DFT results

FeNd3O6 in Cmc21, No. 36 by r2SCAN (remark: 4f moments left out) => net moment 0.5 μB/atom
AgCuAl2S4 in I-4, temperature: 300 by r2SCAN+rVV10 => lattice thermal conductivity along c at 300 K by the Boltzmann equation in r2SCAN 1.89 W/(m K)
Be2Te3Zn in Cc, No. 9 by r2SCANh => net moment 0.0 μB/atom
BN2Ti4 in Cmcm, No. 63, spin-orbit: if heavy by r2SCAN => phonon-limited resistivity at 300 K along the best direction in r2SCAN, with any correction for spin-orbit coupling 23.93 μΩ cm, ratio of the highest to the lowest resistivity by direction in r2SCAN, with any correction for spin-orbit coupling 4.90, phonon-limited resistivity at 77 K by Ziman's formula in r2SCAN, with any correction for spin-orbit coupling 2.38 μΩ cm, rise of the phonon-limited resistivity with temperature at 300 K 0.452 % per K, Drude lifetime of the electrons at 300 K in r2SCAN, with any correction for spin-orbit coupling 10.7 fs, plasma energy in r2SCAN, with any correction for spin-orbit coupling 3.60 eV
AgMnO4V in Pnma, No. 62 by r2SCAN+U, with HSE06's ε∞ => highest vibration at Γ, with the longitudinal shift 901 cm⁻¹, largest principal refractive index 2.16
ordered chalcopyrite zinc tin phosphide, (001) surface plane by r2SCAN+rVV10 (remark: may be polar) => surface energy 1.2 J/m2
BaBi2O5 in Cmcm, No. 63 by Meep, on r2SCAN => wire-grid extinction ratio at 365 nm 4.5 dB, wire-grid transmittance at 365 nm 78 %
chalcopyrite lithium indium telluride by r2SCAN+rVV10 => calculated Kane energy of the transition across the least direct gap 2.78 eV
Al4PtSi2Tb2 in I4/mmm, No. 139 by r2SCAN => volume 19 Å³/atom
Ge2Pt3 in Cmcm, No. 63, (110) surface plane by r2SCAN => work function 4.8 eV
Cu2HgSiSeS3 in Pmn21 by r2SCANh => volume 20 Å³/atom
O6Sc3Y in Ia-3, No. 206 by HSE06 => calculated least direct gap 5.48 eV
ordered Sn0.875Ge0.125O2 in Immm, No. 71 by r2SCAN => lattice thermal conductivity along a at 300 K by the Boltzmann equation in r2SCAN 25.40 W/(m K), lattice thermal conductivity along b at 300 K by the Boltzmann equation in r2SCAN 24.66 W/(m K), lattice thermal conductivity along c at 300 K by the Boltzmann equation in r2SCAN 29.01 W/(m K), free path beyond which half of the heat is carried at 300 K by the Boltzmann equation in r2SCAN 74.6 nm, mean lattice thermal conductivity with one isotope of each element at 300 K by the Boltzmann equation in r2SCAN 27.40 W/(m K), share of the heat-carrying phonons' scattering that is by four-phonon collisions at 300 K by the Boltzmann equation in r2SCAN 3.0 %
wurtzite MgSe in P63mc by r2SCAN with independent particles and HSE06's gap => Abbe number 18.8, spread of the onset of absorption between polarisations 0.07 eV, electronic permittivity by independent particles 4.34, limiting solar efficiency of a film 500 nm thick 0.4 %, absorption coefficient at 589 nm 0.00 per μm; vs experiment: MgSe (rock-salt, Fm-3m): electronic permittivity 5.95
chalcopyrite AgInSe2 in I-42d by r2SCAN => volume 28 Å³/atom; vs experiment: volume 27.27 Å³/atom (diffraction)
BaAg in Pnma by r2SCAN+rVV10 => energy of formation -0.2 eV/atom
B2 zirconium cobalt in Pm-3m, No. 221, (110) surface plane by r2SCAN => work function 3.9 eV
IPZn2 in I-42d, No. 122 by HSE06 => energy of formation -0.5 eV/atom
GaPSc2 in Cmcm, No. 63, temperature: 300, mass of: P, mass: 57.0 by Boltzmann equation in the hybrid HSE06, with P's mass set to 57 (remark: without scattering by electrons; metallic, and in good metals electrons carry most of the heat; the lattice part leaves out scattering by electrons, so may be too high) => lattice thermal conductivity along b at 300 K by the Boltzmann equation in HSE06, with one element's mass changed 5.30 W/(m K), lattice thermal conductivity along c at 300 K by the Boltzmann equation in HSE06, with one element's mass changed 17.99 W/(m K)
MnSe4Ti in P2/m, No. 10, (001) surface plane by r2SCAN => work function 5.5 eV
Ca3Ti2O7 in Cmcm by r2SCAN => density 3.82 g/cm³, energy above competing phases 20 meV/atom, cohesive energy 6.35 eV/atom; vs experiment: Ca3Ti2O7 (Cmc21): density 3.75 g/cm³ (annealed at 1200 C)
HfMn3Pd12 in P4/mmm, No. 123 by r2SCAN => calculated band gap 0.0 eV
AlCuY in P-62m, No. 189 by r2SCAN => volume 19 Å³/atom
Al5NaO12Ti2 in Pbam, No. 55 by r2SCANh (remark: without LO-TO splitting) => top optical phonon 937 cm-1